compound  symmetry  system  observed  theory  remark  result
tetragonal Zr3Cd  P4/mmm  (102)-oriented surface  -  r2SCAN  -  electron work function 4.20 eV
monoclinic CuNiF4  P21/c  -  -  r2SCAN  -  calculated minimum direct energy gap 1.15 eV
tetragonal lutetium orthoarsenate  I41/amd  -  volume 12.53 Å³/atom (diffraction)  r2SCAN  -  atomic volume 12.6 Å^3/atom
orthorhombic PaPtGa  Pnma  -  -  r2SCAN  -  atomic volume 19.6 Å^3/atom
tetragonal EuIrGe  I41md  -  -  r2SCAN  -  E_f -0.72 eV atom⁻¹
CaPr3Ga2  P-3m1  -  -  r2SCAN  4f levels left out  calculated electronic band gap 0.00 eV
Na2HgO2  I4/mmm  -  -  PBE  -  calculated minimum direct energy gap 1.94 eV
trigonal La2GeCl2  P-3m1  -  -  r2SCAN+rVV10  -  magnetic moment per atom 0.00 μB per atom
trigonal BaB2S2O10  P3221  -  -  an optimally tuned hybrid (PBE-based, with a spin-orbit correction)  -  calculated band gap indirectness (E_dir − Eg) from the optimally tuned hybrid 0.00 eV
cubic HfNi5  F-43m  -  -  r2SCAN  -  magnetic moment per atom 0.24 μB per atom
tetragonal YMgGa  P4/nmm  -  -  PBE  -  E_f -0.44 eV atom⁻¹
orthorhombic SrHgTi2O6  Immm  -  -  PBE  -  shear elastic modulus 89 GPa; modulus of elasticity in tension 229 GPa
monoclinic bismuth trichloride  P21/c  -  -  HSE06  -  calculated minimum direct energy gap 4.18 eV
tetragonal K2ZnFeO4  I-4  double counting: following, kelvin: 1200  -  PBEsol+DMFT at 1200 K  -  proportion of states on the magnetic ions at the poorer edge of the DMFT band gap, defined as 0 if the gap is absent or set by a broad band 42 %
monoclinic CsCrSnBi2  Pm  -  -  r2SCAN  -  magnetic moment per atom 0.00 μB per atom
beta-cuprous mercuric iodide  -  -  volume 32.45 Å³/atom (diffraction)  HSEsol  -  atomic volume 32.1 Å^3/atom